Computed values

orthorhombic La4PtSeS2 (space group Imma, #74) by r2SCAN+SOC → electronic density of states near the Fermi level (within about 0.4 eV) 0.648 states/eV per atom
trigonal NbMo3Se4Te4 (space group P3m1, #156), point defect In_{Mo} (next to 6 Se), site fraction 1/9 by MACE-MPA-0 (machine-learned potential) (remark: doubtful: it includes the strain energy of another functional's geometry) → substitution energy 2.42 eV
SrRhCoAs2 (space group I-4m2) by DFT-PBEsol → V/N 18.4 Å3/atom
monoclinic Ti5V3C2N2 (space group Cm, #8), (010) surface plane, 10.2 Å slab by DFT (LDA) (remark: doubtful: it includes the strain energy of another functional's geometry) → γ_surf 3.03 J/m2
Au2Ag6Sb (space group Immm), (010) surface, 4.3 Å film by PET-MAD-S 1.6 (machine-learned potential) → γ_surf 0.99 J/m2
cubic Cr6AlP (space group Pm-3, #200), point defect Se_{P}, site fraction 1/4 by DFT-HSE06 → electronic density of states near the Fermi level (within about 0.4 eV) 0.481 states/eV per atom
rhombohedral Hf2GeSb (space group R3m, #160), point defect Pb_{Sb}, site fraction 1/13 by TM → electronic density of states near the Fermi level (within about 0.4 eV) 0.541 states/eV per atom
orthorhombic Sc3As2 (space group Pnma, #62), (010) surface plane, 5.8 Å slab by HISS → calculated band-gap energy 0.00 eV
tetragonal YFe2Ge2 (space group I4/mmm, #139), (100) surface plane, 5.9 Å slab by DFT-r2SCAN (remark: doubtful: it includes the strain energy of another functional's geometry) → γ_surf 1.55 J/m2
chalcopyrite AgGaSe2 (space group I-42d) by DD-RSH-CAM → calculated widest gap in the density of states around EF 1.852 eV, calculated electronic gap between occupied and empty levels 1.852 eV [experiment: band gap = 1.7 eV (optical absorption edge)]
monoclinic Cs2Rb4Au6Sb3As (space group Pm, #6) by DFT-PBEsol → formation energy -0.45 eV atom⁻¹
2H delafossite cuprous aluminate by r2SCAN+D3(BJ) → calculated widest gap in the density of states around EF 2.303 eV, calculated electronic gap between occupied and empty levels 2.303 eV
Zr4InGeN2 (space group P-6m2), neutral Ge-on-In antisite, 32-atom cell, from the pure elements by DFT-HSE06 (remark: doubtful: it includes the strain energy of another functional's geometry) → E_f 0.20 eV
triclinic BaSiTe3 (space group P-1, #2), (010) surface plane, 7.7 Å slab by SCAN → CBM depth below vacuum 3.75 eV
tetragonal Ta2V2GeSi (space group P4mm, #99), point defect Al_{Ge}, site fraction 1/4 by DFT-r2SCAN → electronic density of states near the Fermi level (within about 0.4 eV) 0.482 states/eV per atom
CsCl-type cobalt monosilicide, point defect Nb_{Co}, site fraction 1/16 by DFT-HSE06 → electronic density of states near the Fermi level (within about 0.4 eV) 0.154 states/eV per atom, spin polarization around the Fermi energy 30.86 %, net magnetic moment of the simulation cell (spin only) 12.62 μ_B, maximum local spin moment 1.134 μ_B
cubic CaLaZnIn (space group F-43m, #216), (110) surface plane, 10.7 Å slab by DFT-HSE06 → calculated band-gap energy 0.00 eV
NbPdSi (space group P-62m), (10-10) surface, 14.8 Å film by DFT-PBEsol → electronic density of states near the Fermi level (within about 0.2 eV) 0.698 states/eV per atom
hexagonal MgCdZnS3 (space group P63mc, #186), (10-10) surface plane, 3.4 Å slab by DFT (LDA) → calculated minimum direct energy gap 1.412 eV
monoclinic RbKAuSb (space group P21/m, #11), neutral point defect V_{Rb}, cell size N_atoms = 32 by DSH → calculated widest gap in the density of states around EF 1.254 eV, net magnetic moment of the simulation cell (spin only) 1 μ_B, maximum local spin moment 0.215 μ_B
monoclinic PbGe2Br6 (space group C2/m, #12) by DFT-r2SCAN (remark: doubtful: it includes the strain energy of another functional's geometry) → formation energy -0.83 eV atom⁻¹
cubic Cs2OsZnC6N6 (space group Fm-3m, #225), point defect Rh_{Os}, site fraction 1/4 by DFT-r2SCAN → calculated widest gap in the density of states around EF 3.783 eV, calculated electronic gap between occupied and empty levels 0.000 eV
orthorhombic LiVF4 (space group Cmmm, #65), neutral point defect F_{i}, cell size N_atoms = 24 by DFT-HSE06 → net magnetic moment of the simulation cell (spin only) 7 μ_B, maximum local spin moment 1.804 μ_B
trigonal RuCu2Al6 (space group P-3m1, #164), point defect Zn_{Cu}, site fraction 1/8 by DFT-HSE06 → electronic density of states near the Fermi level (within about 0.4 eV) 0.299 states/eV per atom